[r²SCAN+D3(BJ)] C12H12N2Te2 (P-1), -1.5% [001] uniaxial strain: average volume per atom = 11.2 Å3/atom; vs measured: unstrained C12H12N2Te2 (P-1): volume = 11.63 Å³/atom (93 K, diffraction)
[AM05] In1 O3 Sn1 (P-31m) (remark: doubtful: it includes the strain energy of another functional's geometry): heat of formation = -1.35 eV atom⁻¹